First-principles data

Formula & Symmetry & Functional & Result & expt. \\
\hline
La6NbO12 & R-3 & r²SCAN & calculated energy gap E_g in the insulating spin channel 4.22 eV & - \\
BaAlSiH & P3m1 & r²SCAN & Pugh ratio (K/G) 1.28; compressional wave velocity 5.36 km s⁻¹; transverse sound velocity 3.32 km s⁻¹; average acoustic velocity 3.66 km s⁻¹; Debye temperature θ_D 393 K; κ_ph,min 0.87 W/(m K) & - \\
Ti5NbBi2 & I4/mmm & r²SCAN & shear modulus G 56.3 GPa; E 145 GPa; negative ratio of transverse to axial strain 0.29; mass per unit volume 8.23 g cm⁻³; inverse volume compressibility 114 GPa; universal elastic anisotropy index 0.18 & - \\
CaNi5In7 & Imm2 & r²SCAN & volume-normalized absorption cross section of a small nanosphere in water (400–700 nm) 14 μm²/μm³; volume-normalized absorption cross section of a small nanosphere in water (700–1350 nm) 5.7 μm²/μm³ & - \\
SrHf3N4 & P6_3/mmc & r²SCAN & mean atomic volume 12.8 A^3/atom & - \\
BaYPd2In4 & Amm2 & r²SCAN & Ba 5p PDOS per atom integrated over occupied states 5.9; occupied Ba 5p band centre relative to E_F -13.64 eV; Y 4d PDOS per atom integrated over occupied states 1.9; occupied Y 4d band centre relative to E_F -2.36 eV; Pd 4d PDOS per atom integrated over occupied states 9.4; occupied Pd 4d band centre relative to E_F -3.30 eV & - \\
Sr2AgZn & P4/mmm & r²SCAN & bandwidth of hyperbolic dispersion 0.00 eV; ⟨ε_2^inter⟩ (800–2500 nm) 20 & - \\
Ti3TaNi12 & P4/mmm & r²SCAN & reflectance dip wavelength 540 nm; reflectance R(λ_dip) 61 % & - \\
Rb2Hg2Te2Se & C2/m & r2SCAN+rVV10 & principal component of the electric field gradient at the selenium site 42.8 ×10²¹ V/m²; (V_xx − V_yy)/V_zz at the Se site 0.09 & - \\
Tl2TiF6 & P-3m1 & r²SCAN & valence-band separation E_v1 − E_v2 0.00 eV & - \\
KNH2SeO3 & P2_1/c & r2SCAN+rVV10 & average atomic basin volume of potassium from Bader analysis 19.3 Å³; average atomic basin volume of nitrogen from Bader analysis 18.3 Å³; average atomic basin volume of hydrogen from Bader analysis 2.7 Å³; average atomic basin volume of selenium from Bader analysis 8.9 Å³; average atomic basin volume of oxygen from Bader analysis 17.5 Å³ & - \\
MgCoAl4 & Pmma & r²SCAN & shear modulus G 59.3 GPa; E 147 GPa; negative ratio of transverse to axial strain 0.24; mass per unit volume 3.30 g cm⁻³; inverse volume compressibility 93.6 GPa; universal elastic anisotropy index 0.23 & - \\
Rb2SiTe2S & P-1 & r2SCAN+rVV10 shifted to the HSE06 gap & zero-frequency electronic refractive index 2.08; high-frequency dielectric constant ε_∞ 4.32; RI at 589 nm 2.19; optical birefringence (λ → ∞) 0.254; Δn(589 nm) 0.340; optical absorption edge at 1 μm⁻¹ (direct transitions only) 3.13 eV & - \\
Ca3Cu4Si4 & Immm & r²SCAN & shear modulus G 44.4 GPa; E 113 GPa; negative ratio of transverse to axial strain 0.27; mass per unit volume 4.06 g cm⁻³; inverse volume compressibility 80.8 GPa; universal elastic anisotropy index 0.15 & - \\
Ir5ZnGa4 & P4/mmm & r²SCAN & principal component of the electric field gradient at the zinc site 0.86 ×10²¹ V/m²; (V_xx − V_yy)/V_zz at the Zn site 0.00; magnitude of C_Q(Zn) 2.53 MHz; highest zero-field quadrupole resonance frequency of the Zn nuclei 0.759 MHz & - \\
Sc5Ni6Al & Immm & r²SCAN & reflectance dip wavelength 520 nm; reflectance R(λ_dip) 35 % & - \\
Ca2Au3Zn4Ga & P-4m2 & r²SCAN & lightness in the CIE L*a*b* color space 89; a* value 0.00; b* value 4; CIELAB chroma C* 4 & - \\
SbSe2 & C2/m & r2SCAN+rVV10 shifted to the HSE06 gap & calculated excess of the optical onset over the energy gap 0.14 eV; optical absorption edge at 10 μm⁻¹ (direct transitions only) 2.06 eV; α_dir(589 nm) 11 per μm; ideal solar cell efficiency for a 0.5 μm thick absorber with direct absorption only 28.8 % & - \\
ThMn12 & I-4m2 & r²SCAN & mean atomic volume 16.3 A^3/atom & ThMn12 (I4/mmm): volume 14.54 Å³/atom (diffraction) \\
EuHI & P4/nmm & r2SCAN+rVV10 & average partial charge on europium by Bader partitioning 1.44 e; average partial charge on hydrogen by Bader partitioning -0.71 e; average partial charge on iodine by Bader partitioning -0.73 e & - \\
ZnGaSn & F-43m & r²SCAN & density of states at the Fermi level 0.36 per eV per atom & - \\
Ti6RhGa & Amm2 & r²SCAN & Ga 4p PDOS per atom integrated over occupied states 2.9; occupied Ga 4p band centre relative to E_F -2.50 eV & - \\
Ba3TeO6 & R-3 & r²SCAN & valence-band separation E_v1 − E_v2 0.00 eV & - \\
Sr2CoOsO6 & P-1 & r2SCAN+U & density of states at the Fermi level 0.15 per eV per atom & - \\